Computed values

When BaFe2Se3 (Pnma) is calculated with revPBE, the heat of formation is -0.85 eV atom⁻¹.

We ran r2SCAN on CsCl-type rhodium aluminide and found that its heat of formation is -1.16 eV atom⁻¹. As measured, it has a formation enthalpy of -212.7 kJ/mol (powder, direct synthesis calorimetry).

We ran AM05 on BaZnF4 (barium zinc fluoride) (Cmc21) and found that its bulk modulus is 59 GPa.

We ran r2SCAN-L on NaCl-type uranium(III) nitride and found that its lattice constant a is 4.926 Å. In experiments on it, a = 4.88 Å (face-centred cubic).

When EuGa2Se4 (Fddd) is calculated with r2SCANh, the magnetic moment is 0.00 μB per atom.

We ran LDA on B2 ZrRu (Pm-3m) and found that its volume per atom is 16.5 Å³/atom. Experiment gives it a volume of 17.21 Å³/atom (diffraction).

When Tl2CdSnSe4 (I-42m) is calculated with optB86b-vdW, the volume per atom is 28.0 Å³/atom.

We ran optB88-vdW on C15 HfV2 (Fd-3m) and found that its spin moment at the V site is 0.00 Bohr magnetons.

When Ta2NiS5 (Cmcm) is calculated with BLYP (remark: it relaxed far from the starting structure), the heat of formation is -0.97 eV atom⁻¹.

When Ce3Ga3Ge2O10S3 (P-62c) is calculated with optB88-vdW, the lattice constant a is 10.167 Å and the cell parameter along the c axis is 7.413 Å.

We ran MS2 on cubic lutetium sesquioxide and found that its modulus of elasticity in shear (isotropic) is 72.8 GPa, its isotropic modulus of elasticity E is 190 GPa, its isotropic Poisson's ratio is 0.304, its C11 is 243 GPa, its C12 is 120 GPa and its C13 is 120 GPa. Experiment gives it a shear modulus of 69.31 GPa (Mn2O3 type, polycrystal, 293 K, 96% dense, resonance), a Young's modulus of 178 GPa (ceramic) and a Poisson's ratio of 0.287 (polycrystal, 95.7% dense, 293 K, sonic resonance).

We ran r2SCAN+D4 on CsCl-type LaAg (Pm-3m) and found that its C33 is 73.9 GPa, its C44 is 23.1 GPa and its C66 is 23.1 GPa. Experimentally, it has a C44 of 20.9 GPa (270 K, elastic constant measurement).